Crystal  Symmetry  Case  Method  Remark  Result  experiment
AgAl  No. 187  -  revPBE  -  mean atomic volume 17.3 Å3/atom  AgAl (R-3m): volume = 17.18 Å³/atom (diffraction)
ordered InSe0.5S0.5  No. 160  -  r2SCAN+rVV10  -  mean atomic volume 27.9 Å3/atom  -
SnGe7  Pmm2  -  SevenNet-l3i5 (machine-learned potential)  -  enthalpy of formation 0.01 eV/atom  -
GeSe2  No. 205  -  DFT (r2SCAN)  -  near-Fermi-level density of states (DOS, window half-width ≈ 0.4 eV) 0.127 states/eV per atom  -
Zr2NTe  Pmm2  -  RPBE  -  mean atomic volume 18.9 Å3/atom  -
BaSnTi2O6  No. 123  -  DFT (PBE)  doubtful  me* 0.62 m0  -
BaSeO4  No. 216  at 5 GPa  DFT (PBEsol)  -  mean atomic volume 16.6 Å3/atom  BaSeO4 (Pnma) at ambient pressure: volume = 15.65 Å³/atom (diffraction)
Sb2SSeI2  No. 31  -  MACE-MPA-0+D3(BJ) (machine-learned potential)  -  lowest optical-branch frequency at the BZ center (negative for an imaginary mode) 23.81 cm-1  -
GaBNP  No. 187  uniaxial strain ε = +0.8% along [11-20]  PBE+D3(BJ)  -  mean ε_trans -0.156 %  -
bcc Fe  -  -  DFT (PBEsol)  -  near-Fermi-level density of states (DOS, window half-width ≈ 0.2 eV) 0.953 states/eV per atom; average vF 4.157 10⁵ m/s; spin polarization P close to the Fermi level 44.60 %; shear modulus (VRH average) 98.95 GPa; Hill-averaged Young's modulus 257.8 GPa; C11 313.6 GPa  shear modulus = 82 GPa (α, 293 K), Young's modulus = 212 GPa (polycrystal, 293 K, flexural resonance), C11 = 237 GPa (α, single crystal)
anatase TiO2  No. 141  at 12 GPa  rSCAN  -  calculated bandgap energy 2.42 eV  TiO2 (anatase, I41/amd) at ambient pressure: band gap = 3.2 eV
rock-salt SnSb  No. 225  biaxial ε∥ = +0.8%, (001) plane  DFT (PBEsol)  -  near-Fermi-level density of states (DOS, window half-width ≈ 0.2 eV) 0.456 states/eV per atom; average vF 13.40 10⁵ m/s; elastic strain energy 1.758 meV atom⁻¹; avg. in-plane stress (+ = tension) 1.204 GPa  -
Hf2Ti2C3N  No. 166  -  DFT (PBEsol)  -  mean atomic volume 10.9 Å3/atom  -
WMoTe4  P-3m1  +1.5% biaxial strain in the (0001) plane  HSE06@PBE  -  calculated bandgap energy 1.05 eV  -
ordered MgSe0.75S1.25  No. 1  -  MACE-MPA-0 (machine-learned potential)  -  K0 46 GPa  -
CsBi  P21/c  +2.25% shear strain between [001] and [010]  PBE+D3(BJ)  -  calculated bandgap energy 0.30 eV  -
TaNbO5  No. 10  biaxial ε∥ = +1.5%, (001) plane  DFT (PBEsol)  -  mean atomic volume 14.0 Å3/atom  -
SrCeH6  No. 166  -  DFT (PBEsol)  -  enthalpy of formation -0.50 eV/atom  -
Ge2Sn  Imm2  -  DFT (PBE)  -  mean atomic volume 27.8 Å3/atom  -
CaSnMoO6  No. 149  -  DFT (PBEsol)  -  mean atomic volume 13.3 Å3/atom  -
Co3PdSi4  No. 146  +2% (10-10) biaxial strain, out-of-plane dimension fixed  DFT (PBEsol)  -  ⟨dNN⟩ 2.346 Å; d_min(Si–first shell) 2.320 Å; longest Si–X distance (X = first-shell neighbor) 2.976 Å  -
In7P4As3  No. 8  biaxial ε∥ = +2.4%, (001) plane  PET-MAD-S 1.6 (machine-learned potential)  -  mean atomic volume 27.7 Å3/atom  -
monoclinic HfO2  -  -  DFT (PBEsol)  doubtful  directional harmonic mean hole mass ⟨1/mh*⟩⁻¹ 2.572 m0  -
Si2CN4  No. 41  -  DFT (PBE)  -  unit cell dimension a 5.528 Å; b-axis lattice constant 14.01 Å; c-axis length 4.896 Å; mass density 2.176 g/cm3; ⟨dNN⟩ 1.500 Å; d_min(C–first shell) 1.211 Å  a = 5.44, b = 13.58, c = 4.81 Å (powder, diffraction, on the paper's own axes)
Ba3ZrHf2O9  P-3m1  -  MACE-MPA-0 (machine-learned potential)  -  K0 156 GPa  -
ordered Hf0.5Ti0.5SeTe  -  ultrathin sheet  DFT (PBEsol)  -  work function φ 5.04 eV  -
ordered InTe0.25Se0.25S0.5  No. 156  -  PBE+D3(BJ)  -  K0 27 GPa  -
VSe2  No. 205  at 3 GPa  WC  -  magnetic moment per atom 0.92 μB/atom  -
ThAu2  No. 191  at 3 GPa  rSCAN  -  mean atomic volume 22.2 Å3/atom  ThAu2 (P6/mmm) at ambient pressure: volume = 22.06 Å³/atom (diffraction)
Sr2ZrTiO6  Fm-3m  -  DFT-LDA  -  lowest optical-branch frequency at the BZ center (negative for an imaginary mode) -156.1 cm-1; average high-frequency dielectric constant 5.339; polarization-averaged long-wavelength refractive index 2.311; optical anisotropy Δn (ne − no) 0.000  -
Pt2PdTiSi4  No. 6  -  DFT (PBE)  -  near-Fermi-level density of states (DOS, window half-width ≈ 0.2 eV) 0.582 states/eV per atom  -
Nb3MoSe6Te2  No. 6  -  rev-vdW-DF2  -  mean bond length between the Nb site and its 6 nearest neighbours 2.647 Å  -